Q: What does PBE give for Fe1 Mn2 O3 in P2/m, No. 10 (under biaxial strain of -2.25% in the (001) plane)?
A: The computed band gap is 0.00 eV.

Q: What does HSE06@PBE give for corundum-type In2O3 in R-3c (+3.6% biaxial strain in the (0001) plane, other dimensions held)?
A: The computed band gap is 1.81 eV.
Experiment gives unstrained In2O3 (corundum (α), R-3c) an optical gap of 3.7 eV.

Task: estimate the GW (G₀W₀@PBE) result for Hf1 O2 in P4<sub>2</sub>/nmc, No. 137 (under biaxial strain of +2% in the (001) plane).
Answer: computed band gap 5.78 eV
Measurements on unstrained Hf1 O2 (phase not stated) find a band gap of 5.8 eV (approximate).

Task: estimate the GW (G₀W₀@LDA) result for 4H-SnS<sub>2</sub>.
Answer: computed band gap 1.90 eV
Experiment gives it a band gap of 2.22 eV (4-layer polytype, optical absorption).

Q: What does HSE06@PBE give for Cd1 O4 Zn3 in Cm, No. 8?
A: The computed band gap is 1.94 eV.
In the lab, Cd1 O4 Zn3 (alloy, P63mc) shows a band gap of 2.46 eV (film, near-band-edge luminescence).

Task: estimate the r2SCAN result for tetragonal GeO<sub>2</sub>.
Answer: computed band gap 2.34 eV
In the lab, GeO2 (P42/mnm) shows a band gap of 4.6 eV (rutile, single crystal, spectroscopic ellipsometry).

Q: What does GW (G₀W₀@LDA) give for fluorite TiO<sub>2</sub> in Fm-3m, No. 225?
A: The computed band gap is 2.30 eV.
As measured, TiO2 (phase not stated) has a band gap of 3.0 eV (298 K).

Task: estimate the r2SCAN result for Cd1 Cl2 in R-3m, No. 166 (uniaxial strain ∥ [11-20]: +2%, transverse dimensions constant).
Answer: computed band gap 3.81 eV
Experiment gives unstrained Cd1 Cl2 (R-3m) a band gap of 6.4 eV (single crystal, near-normal-incidence reflectance).

Q: What does r²SCAN+rVV10 give for Ge2 Pb2 S1 Se7 in Cm, No. 8?
A: The computed band gap is 0.00 eV.

Task: estimate the GW (G₀W₀@PBEsol) result for Ga4 S1 Se2 Te1 in P3m1, No. 156 (under biaxial strain of +3% in the (0001) plane) (remark: doubtful: the gap is so narrow that the bands may be crossed or inverted).
Answer: computed band gap 0.12 eV

Task: estimate the PBEsol result for Al8 Ir2 Ni1 Rh1 in C222, No. 21.
Answer: computed band gap 0.00 eV

Task: estimate the LDA result for As1 Ga4 N2 P1 in P3m1, No. 156.
Answer: computed band gap 0.00 eV

Task: estimate the PBE result for Al2 As5 In3 in Cm, No. 8 (biaxially strained by +3% in the (100) plane, cell otherwise fixed) (remark: doubtful: the gap is so narrow that the bands may be crossed or inverted).
Answer: computed band gap 0.05 eV

Q: What does HSE06@PBE give for Sn3GeSi2N8 in Pm (at 2 GPa)?
A: The computed band gap is 2.60 eV.

Task: estimate the SCAN result for Mo1 Te4 Zr1 in P-6m2, No. 187.
Answer: computed band gap 0.00 eV

Task: estimate the GLLB-SC result for Na2 O5 Si2 in Ccc2, No. 37 (under biaxial strain of +1% in the (001) plane).
Answer: computed band gap 8.72 eV

Q: What does PBEsol give for Hf1 Mo2 Ta1 Zr2 in Imm2, No. 44 (under biaxial strain of +1.5% in the (001) plane)?
A: The computed band gap is 0.00 eV.

Task: estimate the PBE0@PBE result for orthorhombic SnSe in Pnma, No. 62 (remark: doubtful: the k-points may have missed a band edge, or a crossing of bands).
Answer: computed band gap 1.69 eV
Experiment gives it a band gap of 0.88 eV (polycrystal, 95% dense, UV-Vis-NIR reflectance).

Q: What does RPBE give for Ge1 Ru5 Si2 in P2/m, No. 10?
A: The computed band gap is 0.00 eV.

Task: estimate the HSE06@PBE result for an ultrathin sheet of As1 Bi1 S3.
Answer: computed band gap 1.98 eV

Task: estimate the PBE0@PBE result for Ca1 F4 Mg1 in P4/mmm, No. 123 (under biaxial strain of +1% in the (100) plane).
Answer: computed band gap 9.04 eV

Q: What does PBE+D3 give for Ca1 O2 Pb1 in Pmma, No. 51?
A: The computed band gap is 1.51 eV.

Q: What does PBE give for a sheet of CaH4ZnO4 (-0.5% biaxial strain in its plane)?
A: The computed band gap is 2.84 eV.

Q: What does LDA give for N2 O1 Zr2 in I4/mmm, No. 139?
A: The computed band gap is 1.53 eV.

Task: estimate the rev-vdW-DF2 result for Cl2 F3 Li5 in R-3m, No. 166 (at 6 gigapascals).
Answer: computed band gap 4.76 eV

Task: estimate the PBE result for cubic BN (biaxially strained by +2% in the (001) plane, cell otherwise fixed).
Answer: computed band gap 4.09 eV
Experimentally, unstrained BN (cubic, F-43m) has a band gap of 6.0 eV.

Q: What does HSE06@PBE give for 2H-WSSe (under biaxial strain of -1% in the (0001) plane)?
A: The computed band gap is 1.24 eV.
As measured, WSSe (P3m1) has an optical gap of 1.89 eV (film, 1 layer, 4 K, reflectance contrast and photoluminescence).

Q: What does rVV10 give for In1 N4 Sc3 in R-3m, No. 166?
A: The computed band gap is 0.66 eV.

Task: estimate the PBE result for Ge1 Pb2 Se3 in P-3m1, No. 164 (remark: doubtful: so small a gap may close between the k-points).
Answer: computed band gap 0.06 eV

Q: What does GW (G₀W₀@PBE) give for As1 Ga2 In1 P2 in P3m1, No. 156 (at 4 gigapascals)?
A: The computed band gap is 0.91 eV.

Q: What does r2SCAN give for S3 Se1 W2 in P-6m2, No. 187 (P-6m2 site ordering, fraction of unlike pairs = 15%)?
A: The computed band gap is 1.00 eV.

Q: What does GW (G₀W₀@PBE) give for tetragonal BaTiO<sub>3</sub> (under biaxial strain of +2% in the (110) plane)?
A: The computed band gap is 3.28 eV.
When unstrained BaTiO3 (perovskite, P4mm) is measured, the band gap is 3.3 eV (approximate).